{"compound": "Mn3B2", "space_group": "P4/mbm", "system": "at 6 GPa", "method": "GGA-PBEsol", "average DOS within approximately ±0.2 eV of the Fermi level [states/eV per atom]": 0.820, "spin polarization near EF [%]": 30.06, "largest on-site spin moment [Bohr magnetons]": 1.312}
{"compound": "ZrSe₂O₆", "space_group": "P3̄m1, no. 164", "system": "(0001) biaxial strain, ε = -1.5%", "method": "rev-vdW-DF2", "volume [Å3/atom]": 15.9}
{"compound": "W₆CoPtNi₄", "space_group": "Amm2, no. 38", "system": "under biaxial strain of -4.5% in the (100) plane, other dimensions fixed", "method": "r²SCAN", "average nearest-neighbour interatomic distance [Å]": 2.515, "min. Pt–1NN distance [Å]": 2.532, "longest center-to-vertex distance in the Pt coordination polyhedron [Å]": 2.688}
{"compound": "YScSb", "space_group": "I4/mmm, no. 139", "method": "PET-OMat-S (machine-learned potential)", "remark": "without LO-TO splitting", "top zone-centre optical mode [cm^-1]": 223}
{"compound": "Mg₃Hg₄Se₂Te₅", "space_group": "R3m, no. 160", "system": "6 GPa", "method": "HSE", "lattice parameter along the a axis [Å]": 4.368, "lattice parameter c [Å]": 73.79, "calculated density [g/cm3]": 6.829, "average nearest-neighbour interatomic distance [Å]": 2.639, "min. Mg–1NN distance [Å]": 2.496, "longest center-to-vertex distance in the Mg coordination polyhedron [Å]": 2.703}
{"compound": "MnAu", "space_group": "P4/mmm", "system": "on the lattice of MnPd", "method": "LDA", "net spin moment [μB/atom]": 0.00}
{"compound": "CrSb₂Se₆", "space_group": "R3, no. 146", "method": "r2SCAN+rVV10", "formation energy [eV/atom]": -0.26}
{"compound": "In₄Sb₃Se", "space_group": "Pmm2, no. 25", "method": "mBEEF", "volume [Å3/atom]": 27.5}
{"compound": "Zr₂TiCN₂", "space_group": "P3m1, no. 156", "method": "PET-OMAD-S (machine-learned potential)", "volume [Å3/atom]": 11.2}
{"compound": "chalcopyrite zinc tin diphosphide", "system": "(110) biaxial strain, ε = +1%", "method": "GGA-PBEsol", "volume [Å3/atom]": 22.6}
{"compound": "RuNi₃Al₄", "space_group": "P4/mmm, no. 123", "method": "GGA-PBEsol", "volume [Å3/atom]": 12.1}
{"compound": "C₆H₁₆I₂N₂Pd", "space_group": "C2/c, no. 15", "system": "4 GPa", "method": "r²SCAN", "remark": "doubtful", "harmonic average of the effective mass of holes over crystal directions [m₀]": 1.597}
{"compound": "PtSiS", "space_group": "Pca2₁, no. 29", "method": "HSE", "volume [Å3/atom]": 16.0}
{"compound": "PbS", "space_group": "Cmcm", "system": "at 4 GPa", "method": "rev-vdW-DF2", "volume [Å3/atom]": 23.9, "expt.": "PbS (Fm-3m) at ambient pressure: volume = 26.06 Å³/atom (250 K, diffraction)"}
{"compound": "SrOsFeO₆", "space_group": "P3̄1m, no. 162", "method": "HSE", "remark": "not the ground state", "net spin moment [μB/atom]": 0.32}
{"compound": "bcc elemental iron", "space_group": "Im3̄m, no. 229", "system": "uud state", "method": "GGA-PBEsol", "average DOS within approximately ±0.4 eV of the Fermi level [states/eV per atom]": 1.281, "spin polarization near EF [%]": 10.84, "largest on-site spin moment [Bohr magnetons]": 2.017, "energy difference E − E(ferromagnetic start) [meV per Fe atom]": 121.5, "expt.": "Fe (Im-3m): ordered moment = 2.2 μB (for Fe, by neutron scattering)"}
{"compound": "BaCaMn₄As₄", "space_group": "Pm, no. 6", "method": "GGA-PBEsol", "lattice parameter along the a axis [Å]": 6.887, "cell length b [Å]": 3.755, "lattice parameter c [Å]": 7.322, "calculated density [g/cm3]": 6.133, "average nearest-neighbour interatomic distance [Å]": 2.535, "conventional unit-cell parameter β [deg]": 94.92}
{"compound": "Ba2GaFe3O8", "space_group": "P3", "method": "HSE", "remark": "not the ground state", "volume [Å3/atom]": 16.5}
{"compound": "SrNa2SiTe4", "space_group": "I222", "method": "PET-MAD-S 1.6 (machine-learned potential)", "minimum optical phonon frequency ω_min at the Γ point (imaginary modes negative) [cm^-1]": -26.05}
{"compound": "CuCrSnSe₄", "space_group": "Imma, no. 74", "method": "GGA-PBEsol", "net spin moment [μB/atom]": 0.42}
{"compound": "PbSi₅C₃Ge₃", "space_group": "P3m1, no. 156", "method": "GGA-PBEsol", "volume [Å3/atom]": 15.6}
{"compound": "Sc2CoIn8", "space_group": "P4/mmm", "method": "PET-OMat-S (machine-learned potential)", "Hill-averaged shear modulus GH [GPa]": 25.22, "polycrystalline Young's modulus (Hill) [GPa]": 66.59, "second-order elastic constant C11 [GPa]": 95.93, "second-order elastic constant C12 [GPa]": 39.09, "second-order elastic constant C13 [GPa]": 47.91, "second-order elastic constant C33 [GPa]": 94.66}
{"compound": "WSSe", "space_group": "P3m1, no. 156", "system": "33% unlike-species pairs, P3m1 ordering", "method": "GAM", "remark": "doubtful: it includes the strain energy of another functional's geometry", "formation energy [eV/atom]": -0.23}
{"compound": "Al₃SiCP₂N", "space_group": "Cm, no. 8", "method": "MACE-MPA-0 (machine-learned potential)", "bulk modulus K [GPa]": 111}
{"compound": "Sc₃Ni₄Zn₂", "space_group": "C2/m, no. 12", "method": "r²SCAN", "volume [Å3/atom]": 14.6}
{"compound": "Mg₂Cd₂ZnS₅", "space_group": "Imm2, no. 44", "method": "WC", "remark": "doubtful: it includes the strain energy of another functional's geometry", "formation energy [eV/atom]": -1.06}
{"compound": "GaAlN₂", "space_group": "Cm, no. 8", "system": "(100) biaxial strain, ε = +0.75%", "method": "GGA-PBEsol", "electron effective mass [m₀]": 0.24}
{"compound": "BeCd₅S₆", "space_group": "P3m1, no. 156", "method": "HSE", "formation energy [eV/atom]": -0.73}
{"compound": "Cd₂Zn₂SeTe₃", "space_group": "Amm2, no. 38", "method": "PET-OMat-S+D3(BJ) (machine-learned potential)", "formation energy [eV/atom]": -0.40}
{"compound": "Pb₄SbAsBr₂", "space_group": "I4̄m2, no. 119", "system": "(001) biaxial strain, ε = +4.5%", "method": "r²SCAN", "strain along the (001) plane normal [%]": -1.794}
{"compound": "MnPtO₃", "space_group": "R3̄, no. 148", "method": "GGA-PBEsol", "net spin moment [μB/atom]": 0.00}
{"compound": "URh2Pb2", "space_group": "I4/mmm", "method": "GGA-PBEsol", "calculated density [g/cm3]": 13.12, "average nearest-neighbour interatomic distance [Å]": 2.771, "lattice parameter along the a axis [Å]": 4.261, "lattice parameter c [Å]": 11.96, "mean distance d_avg of the 5 nearest atoms from the Pb site [Å]": 2.683}